Formula & Space group & System & measured & Theory & Remark & Result \\
\hline
RuReTa$_{2}$ & Fm$\bar{3}$m & (110) slab, 6.8 Å thin film & - & GGA-PBE & - & calculated band gap 0.0 eV \\
SiGe$_{3}$C$_{4}$ & P$\bar{4}$3m & In replacing Si (In$_\text{Si}$), 1 out of 4 & - & optB88-vdW & - & calculated widest DOS gap near the Fermi level E$_{F}$ 1.689 eV; calculated gap between the highest occupied and lowest unoccupied levels 0.000 eV \\
Ti$_{2}$CaSrO$_{6}$ & Fm$\bar{3}$m & - & - & GGA-PBE & - & G$_{H}$ 106.0 GPa; isotropic Young's modulus in the Voigt–Reuss–Hill (VRH) scheme 264.3 GPa \\
CuLiS & P6$_{3}$/mmc & (11$\bar{2}$0) slab, 3.9 Å thin film & - & SevenNet-0 (machine-learned potential) & - & surface formation energy 0.3 J m⁻² \\
SnO$_{2}$ & P3$_{2}$21 & (0001) slab, 10.4 Å thin film & SnO2 (P42/mnm): band gap = 3.7 eV (n-type) & GGA-PBE & - & calculated band gap 1.9 eV \\
ZnCdO$_{2}$ & P3m1 & Ga replacing Zn (Ga$_\text{Zn}$), (0001) biaxial strain ε$_{∥}$ = -0.75% (ordered-cell indexing), 1 of 9 sublattice sites & - & GGA-PBEsol & - & cell length a 3.354 Å; lattice parameter c 5.696 Å; mean distance between the dopant and its 4 nearest neighbours 1.896 Å; relative variation of the volume per atom 0.335 % \\
TaPb$_{2}$ScO$_{6}$ & Amm2 & neutral O-site vacancy (V$_\text{O}$) (next to 2 Sc), 30-atom simulation cell, with respect to the elemental phases & - & MACE-MPA-0 (machine-learned potential) & - & energy of formation 4.8 eV \\
Bi$_{3}$SbTe$_{6}$ & Pm & sheet, layer count 1 & - & rev-vdW-DF2 & - & cleavage energy E$_{cl}$ 0.3 J m⁻² \\
BiSb$_{3}$Te$_{6}$ & P1 & neutral Te-site vacancy (V$_\text{Te}$) (site 4 of 6), 30-atom supercell & undoped BiSb3Te6 (alloy, R-3m): band gap = 0.17 eV (FTIR absorption edge) & HSE06+D3(BJ) & - & calculated widest DOS gap near the Fermi level E$_{F}$ 0.401 eV; calculated gap between the highest occupied and lowest unoccupied levels 0.401 eV \\
Zn$_{2}$NiPt & Pmmm & (110) slab, 4.3 Å thin film & - & r²SCAN & doubtful: it includes the strain energy of another functional's geometry & surface formation energy 1.5 J m⁻² \\
Sc$_{2}$AsPO$_{8}$ & I$\bar{4}$m2 & - & - & r²SCAN & - & calculated band gap 5.0 eV \\
LiPt2Sn & P63/mmc & Ni substituting for Li, 1 in 8 & - & SCAN & - & density of electronic states g(E) within roughly 0.4 eV on either side of the Fermi level 0.462 states/eV per atom \\
antifluorite Li2Se & Fm-3m & I substituting for Se, 1 in 16 & - & r²SCAN & - & calculated widest DOS gap near the Fermi level E$_{F}$ 3.294 eV; calculated gap between the highest occupied and lowest unoccupied levels 0.000 eV \\
Ni$_{3}$Te$_{2}$ & P2$_{1}$/m & (010) slab, 3.7 Å thin film & - & r²SCAN & doubtful: it includes the strain energy of another functional's geometry & surface formation energy 0.8 J m⁻² \\
CdZnTe2 & P3m1 & Hg substituting for Cd (site 3 of 3), 1 in 12 & - & PBE+D3 & doubtful: it includes the strain energy of another functional's geometry & substitution energy 0.7 eV \\
cubic InN & - & (110) slab, 3.6 Å thin film & - & GGA-PBE & - & VBM depth below vacuum 5.4 eV \\
KCl & - & - & band gap = 8.7 eV (rock salt, mostly low-temperature values) & rSCAN & - & calculated band gap 5.7 eV \\
Al$_{6}$P$_{2}$AsSb$_{3}$ & Pmm2 & neutral P-site vacancy (V$_\text{P}$) (site 2 of 2), 48-atom simulation cell, with respect to the elemental phases & - & PET-OMat-S (machine-learned potential) & - & energy of formation 3.8 eV \\
Al3Sn & I4/mmm & - & - & LAK & - & density of electronic states g(E) within roughly 0.4 eV on either side of the Fermi level 0.441 states/eV per atom \\
In$_{3}$PSb$_{2}$ & P3m1 & neutral In-on-Sb antisite (In$_\text{Sb}$) (site 1 of 2), 24-atom simulation cell, with respect to the elemental phases & - & GGA-PBE & - & energy of formation 1.1 eV \\
CuY & Pm$\bar{3}$m & (110) slab, 12.3 Å thin film & - & MACE-MPA-0 (machine-learned potential) & - & surface formation energy 1.0 J m⁻² \\
Co$_{6}$IrPd$_{3}$ & Pm & - & - & RPBE & - & net spin moment 1.2 μB/atom \\
Ag2CuAl2 & Immm & (010) surface, 3.9 Å film & - & r²SCAN & - & workfunction 4.1 eV \\
Mo$_{3}$CrTi$_{2}$N$_{6}$ & P$\bar{3}$1m & - & - & GGA-PBE & doubtful & mixing energy relative to CrMoN$_{2}$ and TiMoN$_{2}$ in the P$\bar{3}$m1 structure -28.16 meV/atom \\